We ran HSE06 on intermetallic Mg$_4$Pd$_3$Cd in R$\bar{3}$m, rhombohedral and found that its cell volume per atom is 17.0 A^3/atom.
When rubidium lithium copper arsenide (RbLiCuAs) in P2$_1$/m, monoclinic (+1% biaxial strain in the (001) plane) is calculated with GGA-PBEsol, the hole effective mass m$_h$* harmonically averaged over directions is 0.275 mₑ, the strain energy is 0.723 meV per atom and the average in-plane stress (tensile positive) is 0.473 GPa.
When intermetallic ZrTiIr in Imma, orthorhombic (-1% biaxial strain in the (001) plane) is calculated with r²SCAN, the cell volume per atom is 17.4 A^3/atom.
When double perovskite Ca$_3$WO$_6$ (at 3 GPa) is calculated with HSE06, the cell volume per atom is 12.7 A^3/atom. In experiments on Ca3WO6 (P21/c) at ambient pressure, the volume is 12.91 Å³/atom (diffraction).